Computed values

Crystal  Symmetry  Case  Theory  Result  measured
In₅Ga₂P₄As₃  Cm, monoclinic  sulfur-on-phosphorus substitution (site 3 of 4), substituted fraction x = 1/12  r²SCAN  unit-cell edge length a 7.194 Å; unit-cell edge length b 4.162 Å; c lattice constant 23.97 Å; doped-site bond distance d_avg, averaged over the 4 nearest neighbours 2.639 Å; lattice volume change on a per-atom basis 0.779 %  -
RhSbSe₄  -  arsenic-on-selenium substitution (next to 1 Rh and 2 Sb) in a sheet, substituted fraction x = 1/24  r²SCAN  unit-cell edge length a 3.719 Å; unit-cell edge length b 6.496 Å; vertical distance between the top and bottom atoms 3.101 Å; doped-site bond distance d_avg, averaged over the 3 nearest neighbours 2.615 Å; areal strain based on area per atom -0.270 %  -
ordered InP₀.₆As₀.₄  C2/m, monoclinic  selenium-on-phosphorus substitution (site 2 of 2), substituted fraction x = 1/9  GGA-PBEsol  unit-cell edge length a 6.750 Å; unit-cell edge length b 3.906 Å; c lattice constant 16.41 Å; doped-site bond distance d_avg, averaged over the 6 nearest neighbours 2.843 Å; lattice volume change on a per-atom basis 0.869 %  -
zircon-type ScVO4  I41/amd  Fe substituting for V, 25% Fe  HSE  unit-cell edge length a 6.763 Å; c lattice constant 6.103 Å; doped-site bond distance d_avg, averaged over the 4 nearest neighbours 1.685 Å; lattice volume change on a per-atom basis -0.257 %  -
orthorhombic FeSi₂  -  ruthenium-on-iron substitution (site 1 of 2), substituted fraction x = 1/8  GGA-PBEsol  unit-cell edge length a 9.832 Å; unit-cell edge length b 7.758 Å; c lattice constant 7.805 Å; doped-site bond distance d_avg, averaged over the 8 nearest neighbours 2.408 Å; lattice volume change on a per-atom basis 1.935 %  -
Ba2LaNbO6  C2/m  Ni substituting for Nb, 1 in 4  r²SCAN  unit-cell edge length a 10.46 Å; unit-cell edge length b 6.044 Å; c lattice constant 6.134 Å; doped-site bond distance d_avg, averaged over the 6 nearest neighbours 1.907 Å; lattice volume change on a per-atom basis -2.023 %  -
RuZn₃  I4/mmm, tetragonal  -  r²SCAN  unit-cell edge length a 3.744 Å; c lattice constant 15.34 Å; mass density 9.180 g/cm^3; average nearest-neighbor distance ⟨d_NN⟩ 2.612 Å; closest atom–atom distance 2.592 Å  a = 3.768, c = 15.548 Å (293 K, diffraction)
MgIn₂Bi  P4/mmm, tetragonal  -  r²SCAN  unit-cell edge length a 4.407 Å; c lattice constant 5.498 Å  -